DFT results

According to r2SCAN+D4, PtSeS (P63mc) has a volume per atom of 20.7 Å^3/atom. At the DFT (PBEsol) level, SrOs<sub>2</sub>B<sub>2</sub> (Fddd) shows a volume per atom of 15.2 Å^3/atom. Experimentally, Mg8B5N10I (Imma) has a volume of 14.76 Å³/atom (diffraction). At the DFT (r2SCAN) level, Mg<sub>8</sub>B<sub>5</sub>N<sub>10</sub>I (Imma) shows a volume per atom of 14.7 Å^3/atom. At the r2SCAN+rVV10 level, NaBaSrPt (P3m1) shows a volume per atom of 42.0 Å^3/atom. As measured, InF3 (R-3c) has a volume of 15.19 Å³/atom (diffraction). At the r2SCAN+rVV10 level, InF<sub>3</sub> (indium fluoride) (R-3c) shows a volume per atom of 14.0 Å^3/atom. According to r2SCAN+rVV10, Rb<sub>2</sub>ZrBr<sub>6</sub> (Fm-3m) has a volume per atom of 33.1 Å^3/atom. At the r2SCAN+rVV10 level, BiTe<sub>3</sub> (C2) shows a volume per atom of 33.9 Å^3/atom. As measured, ZrNCl (R-3m) has a volume of 17.29 Å³/atom (diffraction). According to r2SCAN+D4, ZrNCl (zirconium nitride chloride) (R-3m) has a volume per atom of 17.5 Å^3/atom.